DFT results

[r²SCAN+D4, with HSE06's ε∞] chalcocyanite (CuSO₄): εs = 7.1; vs experiment: static permittivity 10.3 (293 K, anhydrous)
[PBE0] Ti₅Ge₃ (space group #193): local spin moment on Ti = 0.00 Bohr magnetons
[vdW-DF2] YNiC₂ (space group #38): longitudinal acoustic velocity (vL) = 6.55 km s⁻¹, transverse speed of sound = 3.76 km s⁻¹, ΘD = 524 K; vs experiment: YNiC2 (Cm): Debye temperature 620 K (polycrystal, calorimetric, relaxation calorimetry)
[RPBE] C14 ScFe₂ (space group #194): lattice parameter a = 4.984 Å, c lattice constant = 8.159 Å; vs experiment: a = 4.954, c = 8.104 Å (powder, energy-dispersive XRD at zero pressure)
[r²SCAN+D3] Nb₅Ge₃ (space group #140): volume = 16.4 Å³/atom
[HSEsol] pyrite-type MnSe₂ (space group #205): calculated min. direct gap = 1.84 eV
[G0W0@r²SCAN, plus r²SCAN's shift by spin-orbit coupling] CsLaP₄O₁₂ (space group #4), on the r2SCAN structure: calculated VBM–CBM gap = 9.08 eV
[HSE06+D3] spinel ZnGa₂O₄ (space group #227): E_form = -1.95 eV/atom